Computed values

With rev-vdW-DF2, we obtain for rhombohedral HfZrTaSe6 (R3) a calculated E_gap of 0.00 eV.
Calculations on V6Cr5In (Immm) (on the lattice of V6Cr5Al) with HSE06 hybrid DFT yield a calculated E_gap of 0.00 eV.
Calculations on rhombohedral SrFeBi2O6 (R3) (+1% uniaxial strain along [0001]) with HSE06 hybrid DFT yield a calculated E_gap of 0.39 eV.
Calculations on BaNiPb2 (Cmcm) with HSE06 hybrid DFT yield a calculated E_gap of 0.00 eV.
With PBEsol+U, we obtain for tetragonal GdNiSi (I4_1md) a calculated E_gap of 0.00 eV.
With r2SCAN+D3(BJ)-ATM, we obtain for C4H12Br6O4Ta2 (P-1) a calculated E_gap of 2.84 eV.
Calculations on MnAg2 (C2/m) (+0.5% biaxial strain in the (010) plane) with PBEsol+DMFT yield a calculated E_gap of 0.00 eV.
Calculations on trigonal RbZnCrF6 (P312) with SCAN0 yield a calculated E_gap of 7.77 eV.
Calculations on orthorhombic CaAlCuS3 (Cmcm) with HSE06 hybrid DFT yield a calculated E_gap of 2.21 eV.
Calculations on orthorhombic C13H16Ru (P2_12_12_1) (at 4 GPa) with vdW-DF-cx yield a calculated E_gap of 3.14 eV.
With BEEF-vdW, we obtain for triclinic CuAg3Hg2Si2S8 (P1) (at 1 GPa) a calculated E_gap of 0.66 eV.
With DD-r2SCANH, we obtain for rhombohedral RbBaCl3 (R-3) a calculated E_gap of 8.67 eV.
With HSE06 hybrid DFT, we obtain for tetragonal Ta3B2 (P4/mbm) (-4.5% biaxial strain in the (110) plane) a calculated E_gap of 0.00 eV.
With r2SCAN meta-GGA, we obtain for rhombohedral In2PbMo2O8 (R-3m) a calculated E_gap of 2.35 eV.
Calculations on monoclinic FrAg2CuS2 (C2/m) with HSE06 hybrid DFT yield a calculated E_gap of 2.98 eV.
Calculations on Cs2NiTeO6 (P-3m1) with HSE06 hybrid DFT yield a calculated E_gap of 3.02 eV.
Calculations on rhombohedral VPbO2 (R-3m) (spins parallel) with HSE06 hybrid DFT yield a calculated E_gap of 0.00 eV.
With HSE06 hybrid DFT, we obtain for trigonal Pb2CdBr6 (P-31m) (-1% uniaxial strain along [11-20]) a calculated E_gap of 3.63 eV.
Calculations on cubic Pd4CuIn (F-43m) (on the lattice of Ni4CuIn) with DFT-LDA yield a calculated E_gap of 0.00 eV.
With r2SCAN meta-GGA, we obtain for monoclinic In6PN2Sb3 (Cm) a calculated E_gap of 0.00 eV.
With GW (G₀W₀@r2SCAN), we obtain for HfZrSi4C6 (Cm) (-1% biaxial strain in the (001) plane) a calculated E_gap of 1.01 eV.
With DFT-LDA, we obtain for cubic RhPtAgAl (F-43m) a calculated E_gap of 0.00 eV.
Calculations on monoclinic B2ClBr5 (Pm) (at 2 GPa) with rev-vdW-DF2 yield a calculated E_gap of 3.27 eV.
Calculations on PtNi3Si2 (P-6m2) (at 3 GPa) with HSE12 yield a calculated E_gap of 0.00 eV.
Calculations on trirutile-type MgTa2O6 (-3% uniaxial strain along [110]) with BLYP yield a calculated E_gap of 3.06 eV. In the lab, MgTa2O6 (P42/mnm) shows an optical gap of 4.28 eV (at an unstated temperature, from the absorption edge in transmission, on a single crystal).
With r2SCAN meta-GGA, we obtain for hexagonal LaGa2 (P6/mmm) (-3.6% biaxial strain in the (11-20) plane) a calculated E_gap of 0.00 eV. As measured, unstrained LaGa2 (P6/mmm) has a band gap of 0 eV (a metal, no gap).
With PBE0, we obtain for orthorhombic MgAg2SnTe3Se (Ama2) a calculated E_gap of 1.35 eV.
Calculations on tetragonal Pb3BeS4 (P4/mmm) with DFT (PBEsol) (remark: doubtful: the gap is so narrow that the bands may be crossed or inverted) yield a calculated E_gap of 0.09 eV.
Calculations on tetragonal BaPd2Sb2 (I4/mmm) (+1.2% uniaxial strain along [100]) with PBEsol+DMFT yield a calculated E_gap of 0.00 eV.
With HSE06+D3(BJ), we obtain for monoclinic GaBr2I (C2/m) (at 6 GPa) a calculated E_gap of 3.64 eV.
Calculations on Pb2Cd6Se7S (Cm) with HSE06 hybrid DFT yield a calculated E_gap of 0.66 eV.
With HSEsol, we obtain for rhombohedral RbTaBr6 (R-3m) (on the lattice of RbTaCl6) a calculated E_gap of 2.41 eV.